Crystal  Symmetry  Method  Remark  Result  measured
orthorhombic GaTa3O9  Pmc21  TASK  -  computed energy difference ΔEg between the smallest direct and fundamental band gaps in TASK 0.04 eV  -
monoclinic Ho2Al2Ge3(100) slab  C2/m  r2SCAN  -  workfunction 4.04 eV  -
monoclinic ordered Sc0.25Al0.75N  Cm  DD-r2SCANH  -  lowest direct band-to-band transition energy minus band gap in DD-r2SCANH 0.07 eV  -
tetragonal LaMnPN  P4/nmm  r2SCAN, for the best-conducting or the mean polarisation  above a zero of ε1 at 0.45 eV that is too damped to count  ħω_p of the lowest plasmon (most conductive polarisation or polarisation average) 15.47 eV  -
orthorhombic La3SbN2  Cmcm  r2SCAN  -  enthalpy of formation -1.50 eV/atom  -
tetragonal Ti5Re4Cu  P4/mmm  r2SCAN  -  bulk modulus K 207 GPa  -
gamma-erbium disilicate  -  r2SCAN  -  enthalpy of formation -3.54 eV/atom  -
orthorhombic zinc silicate  Pnma  HSE06  -  V/N 10.6 Å3/atom  Zn2SiO4 (R-3): volume = 12.46 Å³/atom (diffraction)
tetragonal NdZnGa3  I4mm  r2SCAN  -  theoretical density 7.26 g/cc; formation energy with respect to competing phases 11 meV per atom; D(EF) 0.17 per eV per atom  -
BiIrSe  P213  an optimally tuned hybrid (PBE-based)  -  tuned short-range Fock exchange fraction α 16.4 %; Wannier function spread (tuning orbital) 5.01 Å²  -
monoclinic Cs2SiB4O9  C2  r2SCAN  -  shear elastic modulus 26 GPa; tensile modulus 64 GPa  -
Ho2Te3  Fddd  r2SCAN  -  V/N 34.6 Å3/atom  -